LiSbN₂ (I4̄2d, No. 122) by r2SCAN → magnetic moment 0.00 μB/atom
SnSe (I4/m, No. 87) by vdW-DF3-opt2 → magnetic moment 0.00 μB/atom
Sc₂Ag₃Sb₃ (Amm2, No. 38) by r2SCAN+rVV10 → magnetic moment 0.00 μB/atom
In₂Sn₂S₅ (C2/m, No. 12) by r2SCAN+rVV10 → ρ 4.84 g/cc, decomposition energy (negative if stable) 73 meV atom⁻¹, E_coh per atom 3.66 eV/atom
Co3Bi (P-3) by r2SCAN+rVV10 → E_form 0.07 eV/atom
Mn₃B (Cmcm, No. 63) by r2SCAN → site magnetic moment (max.) 2.94 μ_B, volume magnetization μ0M 0.00 T, magnitude of the spin polarisation P at the Fermi energy 0.00 %, FM stabilisation energy against the most favourable competing order -215 meV per magnetic atom
LiTi₉Co₂C₉ (P4/mmm, No. 123) by r2SCAN → E_form -0.76 eV/atom
Al₂TeS₅ (P1, No. 1) by r2SCAN+rVV10 → atomic volume 23.6 Å3/atom
In₂TeSe (Cm, No. 8) by G0W0 with spin-orbit coupling → calculated band gap Eg 1.09 eV
Rh₂S₃ (R3̄c, No. 167) by r2SCAN+rVV10 → atomic volume 16.2 Å3/atom; vs experiment: Rh2S3 (Pbcn): volume 15.54 Å³/atom (diffraction)
Mg₄TeSe₃ (R3m, No. 160) by r2SCAN+rVV10 → shear modulus G 16 GPa, elastic modulus (E) 43 GPa
Cu₂AgIn₃ (Pmma, No. 51) by r2SCAN → magnetic moment 0.00 μB/atom
SiAs₂S₅ (C2, No. 5) by r2SCAN+rVV10 → ρ 2.56 g/cc, decomposition energy (negative if stable) 71 meV atom⁻¹, E_coh per atom 3.61 eV/atom
Sr₂AlS₃ (P2₁, No. 4) by r2SCAN → calculated minimum direct band gap 1.74 eV
Cu₃VS₃ (Cmm2, No. 35) by r2SCAN+rVV10 → E_form -0.55 eV/atom
TbMnMo₅S₈ (P1, No. 1) by r2SCAN → ρ 5.72 g/cc
IrN₂O₇ (Cm, No. 8) by r2SCAN+rVV10 → ρ 3.85 g/cc, E_coh per atom 4.09 eV/atom, D(EF) 0.153 per eV per atom
Pd₃Sb (I4/mmm, No. 139) by r2SCAN → atomic volume 16.2 Å3/atom
Ba₂La₂NiAs₄ (Pm, No. 6) by r2SCAN → magnetic moment 0.02 μB/atom
PBr₅ (F4̄3m, No. 216) by r2SCAN → ρ 1.58 g/cc, decomposition energy (negative if stable) 28 meV atom⁻¹, E_coh per atom 2.02 eV/atom; vs experiment: PBr5 (orthorhombic, Pbcm): density 3.46 g/cm³ (293 K)
CaMnO(SeO₃) (P1̄, No. 2) by r2SCAN+U → atomic volume 14.7 Å3/atom
BiPtAlSe4 (Cmc21) by r2SCAN+rVV10 → E_form -0.61 eV/atom
CsSrI₃ (Cmcm, No. 63), ion: I, by: vacancy, directions: 1 by r2SCAN (on a learned potential's structures, which DFT didn't relax again where its forces were small, with any size correction from that potential's own relaxations) → activation energy for iodine migration by the vacancy mechanism along the most favourable path 0.43 eV
Au₂RuO₆ (P4₂/mnm, No. 136) by r2SCAN → site magnetic moment (max.) 1.00 μ_B, volume magnetization μ0M 0.00 T, magnitude of the spin polarisation P at the Fermi energy 0.00 %, FM stabilisation energy against the most favourable competing order -6 meV per magnetic atom
Fe₃Co₃Be₂ (P4mm, No. 99) by revTPSS → site magnetic moment (max.) 2.60 μ_B, volume magnetization μ0M 1.57 T, magnitude of the spin polarisation P at the Fermi energy 29 %, FM stabilisation energy against the most favourable competing order 21 meV per magnetic atom
Au2TiSi (P4/nmm) by r2SCAN → E_form -0.31 eV/atom
Fe3Co3Rh2 (R-3m) by r2SCAN → shear modulus G 81 GPa, elastic modulus (E) 214 GPa
Sr₃Nb₂As₄ (C2/c, No. 15) by r2SCAN → atomic volume 27.8 Å3/atom
BaAl2Ge (Cmcm) by r2SCAN → atomic volume 25.5 Å3/atom
Mn₂Pd₆B (P4/mmm, No. 123), (110) face by r2SCAN → surface energy per unit area 1.65 J/m^2
LuNiO₃ (Pnma, No. 62) by r2SCAN+U → site magnetic moment (max.) 1.14 μ_B, volume magnetization μ0M 0.23 T, magnitude of the spin polarisation P at the Fermi energy 100 %, FM stabilisation energy against the most favourable competing order 30 meV per magnetic atom; vs experiment: ordered moment 1.4 μB (for Ni, the larger of two Ni sites' moments, at 2 K, by neutron diffraction, on a powder)
NaAgAl2S4 (Pc) by r2SCANh → atomic volume 22.1 Å3/atom